r2SCAN+SOC gives F6WYb (space group Fm-3m, #225) (remark: doubtful: the average over energy may be far from the value at the Fermi level itself, and can even change the other way) a DOS near E_F (about ±0.2 eV) of 2.125 states/eV per atom.
DFT (r2SCAN) predicts that Ti2Os3P2 (space group R3m) has a calculated band-gap energy of 0.3 eV.
GAM predicts that CoO2Pt (space group R-3m, #166) has a volume per atom of 11 Å3/atom.
rev-vdW-DF2 predicts that Br4InNaRb2 (space group P2/m, #10) (remark: doubtful: it includes the strain energy of another functional's geometry) has a formation enthalpy of -1.7 eV per atom.
hybrid DFT (HSE06) predicts that Sr2AgMg (space group P4/mmm) (remark: doubtful: it includes the strain energy of another functional's geometry) has a formation enthalpy of -0.1 eV per atom.
MACE-MPA-0 (machine-learned potential) predicts that HgGeO3 (space group R-3c) has a formation enthalpy of -1.1 eV per atom.
PET-MAD-S 1.6 (machine-learned potential) predicts that NaPd2 (space group Fd-3m, #227) has an incompressibility of 88 GPa.
hybrid DFT (HSE06) gives delta-Al3Ni2 (space group P-3m1, #164) (-3% uniaxial strain along [11-20]) a DOS near E_F (about ±0.2 eV) of 0.203 states/eV per atom, a strain energy per atom of 8.529 meV/atom and a stress along the uniaxial loading direction (positive for tension) of -6.902 GPa.
hybrid DFT (HSE06) gives Al4FeIr6Mn (space group C2/m, #12) a DOS near E_F (about ±0.4 eV) of 0.117 states/eV per atom, a spin polarisation of the electronic states near the Fermi level of 48.40 % and a maximum local spin moment of 4.145 Bohr magnetons.
PET-OMat-S (machine-learned potential) gives Pd3W (space group I4/mmm, #139) (at 2.5 GPa) a lowest zone-center optical phonon frequency (negative if imaginary) of 115.0 1/cm.
SevenNet-l3i5 (machine-learned potential) predicts that Pd5Mn (space group Cmmm) has a formation enthalpy of -0.1 eV per atom.
r2SCAN+SOC gives In4Al2As3Sb3 (space group P3m1) a calculated band-gap energy of 0.0 eV.
PBE0-1/3+SOC predicts that Li3Lu2ScPt3Sn3 (space group Imm2) has a volume per atom of 18 Å3/atom.
PET-MAD-S 1.6 (machine-learned potential) predicts that AgKPRb (space group P21/m, #11) has a volume per atom of 30 Å3/atom.
DFT (r2SCAN) predicts that Nb3W5 (space group Im-3m, #229) has a lowest zone-center optical phonon frequency (negative if imaginary) of 143.1 1/cm.
HISS predicts that Se4SnTaTe2Zr (space group Cm, #8) has a DOS near E_F (about ±0.4 eV) of 0.194 states/eV per atom.
DFT (PBEsol) predicts that wurtz-stannite Cu2MgSe4Si (+4.5% shear strain between [010] and [100]) (remark: doubtful) has a mean electronic dielectric constant ε_∞ of 8.444 and a n_avg (long-wavelength limit, mean over directions) of 2.906.
DFT-LDA gives ordered AgGa1.5Al1.5 (space group R32, #155) a formation enthalpy of 0.0 eV per atom.
MS2 gives NaAlSe2 (space group I-42d) (remark: doubtful: it includes the strain energy of another functional's geometry) a formation enthalpy of -1.1 eV per atom.
DFT (PBEsol) gives InTi5 (space group P-62m, #189) an incompressibility of 119 GPa.
MS-PBEl predicts that CsKBiF6 (space group P3m1) has a DOS near E_F (about ±0.2 eV) of 0.552 states/eV per atom.
hybrid DFT (HSE06) predicts that MgO (magnesia) (+2.25% uniaxial strain along [111], other dimensions held) has a calculated minimum direct band gap of 6.324 eV. When unstrained MgO (Fm-3m) is measured, the band gap is 7.77 eV (reflectance).
DFT (PBEsol) predicts that BaBTe3 (space group P1) has a volume per atom of 34 Å3/atom.
PET-OMat-S+D3(BJ) (machine-learned potential) gives MgNSY (space group P4/mmm, #123) (remark: without LO-TO splitting) a highest optical phonon frequency at Γ of 386 1/cm.
DFT (PBEsol) gives Cu4Nb3O12Ta (space group C2, #5) (remark: doubtful) a m_h* (harmonic average over directions) of 4.582 m₀.
r2SCAN+D3(BJ) predicts that Bi3S3Te2 (space group I4/mmm) has a DOS near E_F (about ±0.4 eV) of 0.459 states/eV per atom.
hybrid DFT (HSE06) predicts that ordered Rb0.5K2.5P (space group P3m1, #156) (+1.5% biaxial strain in the (0001) plane) has a calculated minimum direct band gap of 0.784 eV, a strain energy per atom of 1.843 meV/atom and an avg. in-plane stress (+ = tension) of 0.527 GPa.
DFT (PBEsol) predicts that BLiSe2 (space group I-42d, #122) (at 3 GPa) has a lowest zone-center optical phonon frequency (negative if imaginary) of 84.46 1/cm, a mean electronic dielectric constant ε_∞ of 6.536, a n_avg (long-wavelength limit, mean over directions) of 2.557 and a n_e − n_o of -0.013.
DFT (r2SCAN) gives BeCo3Ta2 (space group R-3m, #166) a crystallographic density D_x of 12.64 g/cc, an average nearest-neighbor distance of 2.411 angstrom, a unit-cell edge length a of 4.762 angstrom, a c lattice constant of 10.99 angstrom and an average nearest-neighbor distance at the 6-coordinate Co site of 2.351 angstrom.
rev-vdW-DF2 gives Al2HfPd (space group P4/mmm, #123) a volume per atom of 17 Å3/atom.
DFT (r2SCAN) gives CuHfHgNaSSe3 (space group P1, #1) a lowest zone-center optical phonon frequency (negative if imaginary) of 32.28 1/cm.
PET-OMAD-S+D3(BJ) (machine-learned potential) gives SnS2 (tin(IV) sulfide) (space group R-3m, #166) a volume per atom of 21 Å3/atom.